Calculated properties

Within BEEF-vdW, SrPt3P [I4mm, tetragonal] (fixed CaPt3P cell) is found to have a calculated band gap of 0.0 eV. As measured, unstrained SrPt3P (P4/nmm) has a band gap of 0 eV (a metal, no gap).

Within DFT-r2SCAN, ordered Hf1.5Ti2.5In [C2, monoclinic] is found to have a calculated band gap of 0.0 eV.

Within HISS+SOC, ordered HfIn0.5Al0.5 [I-4m2, tetragonal] is found to have a calculated band gap of 0.0 eV.

Within DFT-HSE06, SrCdZn2Si2 [P-3m1, trigonal] is found to have a calculated band gap of 0.0 eV.

Within DFT-HSE06, ZnSnO3 [C2/m, monoclinic] is found to have a calculated band gap of 3.3 eV. In the lab, ZnSnO3 (R-3) shows an optical gap of 3.7 eV (at an unstated temperature, by optical absorption).

Se4O9 [R-3] was studied in PBE0, where its calculated band gap equals 3.5 eV.

LaAg2Al2 [I4/mmm, tetragonal] (under biaxial strain of +0.75% in the (110) plane) was studied in SCAN+rVV10, where its calculated band gap equals 0.0 eV.

Bi2LuO4F [C2/m, monoclinic] was studied in DFT-r2SCAN, where its calculated band gap equals 2.7 eV.

Within DFT (LDA), In2CuGa3O6 [C2/m, monoclinic] is found to have a calculated band gap of 0.0 eV.

Ga2Al3Sb5 [R3m] was studied in r2SCAN0, where its calculated band gap equals 2.0 eV.

Within revTPSS, Y2AgSn [P4/mmm, tetragonal] is found to have a calculated band gap of 0.0 eV.

Within r2SCAN+rVV10, HfFe4Pd [F-43m, cubic] is found to have a calculated band gap of 0.0 eV.

Mg7Sn [Fm-3m, cubic] was studied in DFT-HSE06, where its calculated band gap equals 0.0 eV.

Within DFT-r2SCAN, TiSnPtS6 [R3] (+2.4% biaxial strain in the (0001) plane) is found to have a calculated band gap of 0.5 eV.

Within PBEsol0, Rb2TeO4 [I4/mmm, tetragonal] is found to have a calculated band gap of 3.6 eV.

Within DD-r2SCANH, K4OBrI [I4mm, tetragonal] is found to have a calculated band gap of 4.0 eV.